Calculated properties

DFT-PBEsol run on rhombohedral cadmium metastannate finished: max. Γ phonon freq. (computed cell) = 595.9 1/cm
HSE06@PBE run on Al2PAs [P3m1], (11-20) slab, 3.9 Å film finished: calculated band gap = 2.85 eV
DFT-PBEsol run on MoW3Ge4Si4 [I4mm] finished: D_calc = 10.30 g/cm3, average distance from each atom to its closest neighbor = 2.619 angstrom, unit-cell parameter a = 4.601 angstrom, lattice parameter c = 16.00 angstrom, average distance between W and its 10 nearest neighbours = 2.656 angstrom, average distance between Mo and its 10 nearest neighbours = 2.653 angstrom
HSE06@PBE run on corundum-type gallium sesquioxide, (0001) slab, 6.7 Å film finished: calculated band gap = 4.87 eV; vs expt.: bulk Ga2O3 (α, corundum, R-3c): band gap = 5.1 eV
DFT (LDA) run on MoWS4 [C2/m], nanosheet, 3 layers finished: conduction band minimum below the vacuum level = 4.49 eV
DFT-PBE run on Ta2AsP [Imm2] finished: E_f = -0.74 eV per atom
DFT-PBE run on strontium titanium trioxide (SrTiO3) [Pm] finished: calculated largest spacing between adjacent energy levels near the Fermi level = 1.945 eV, calculated occupied-unoccupied gap = 1.945 eV; vs expt.: SrTiO3 (Pm-3m): band gap = 3.2 eV (powder, photoelectrochemical photocurrent spectrum)
SCAN run on CoNi4Al5 [Cmmm] (remark: doubtful: it includes the strain energy of another functional's geometry) finished: E_f = -0.77 eV per atom